[GGA-PBEsol] Zr3HfO8 (zirconium hafnium oxide) [Pmm2], Y_Zr center (site 1 of 2), 1 in 6: calculated widest gap near the Fermi level = 4.058 eV, calculated gap between filled and empty levels = 0.000 eV
[LDA] Mo1 S7 Se1 W3 [P3m1], Sb_Se center, 1 in 4 (remark: doubtful: the moment doesn't fit the electron count, so bands are partly filled on this k-mesh): calculated widest gap near the Fermi level = 0.581 eV, calculated gap between filled and empty levels = 0.000 eV
[HSE] GaAl2N3 (gallium aluminum nitride) [P-3m1], V_N^{0} center (next to 3 Al and 3 Ga), 24-atom cell: calculated widest gap near the Fermi level = 1.603 eV, calculated gap between filled and empty levels = 0.000 eV; vs measured: GaAl2N3 (alloy, P63mc): band gap 4.87 eV (film, optical transmittance and reflectance)
[r²SCAN] C8 Si7 Sn1 [R3m], B_C center (site 7 of 8), 3.12% B: calculated widest gap near the Fermi level = 0.784 eV, calculated gap between filled and empty levels = 0.000 eV
[HSE06@PBE] alpha-Li2O, V_O^{0} center, 48-atom cell: calculated widest gap near the Fermi level = 3.438 eV, calculated gap between filled and empty levels = 3.088 eV; vs measured: undoped Li2O (Fm-3m): band gap 8.0 eV
[GGA-PBEsol] Al4 As3 In1 P2 [R3m], As_P^{0} center (next to 3 Al and 1 In), 30-atom cell: calculated widest gap near the Fermi level = 0.687 eV, calculated gap between filled and empty levels = 0.687 eV
[HSE] AlN [R-3m], neutral Al vacancy, under +0.8% of biaxial strain in the (111) plane, 32-atom cell (remark: doubtful: the moment doesn't fit the electron count, so bands are partly filled on this k-mesh): calculated widest gap near the Fermi level = 5.341 eV, calculated gap between filled and empty levels = 0.000 eV, net spin moment of the cell = 0.746 μB, largest spin moment on one atom = 0.063 μB; vs measured: undoped AlN (wurtzite, P63mc): band gap 6.1 eV (0 K)
[WC] Al3 As2 In3 P4 [Cm], Al_In^{0} center (next to 4 P), 36-atom cell: calculated widest gap near the Fermi level = 1.458 eV, calculated gap between filled and empty levels = 1.458 eV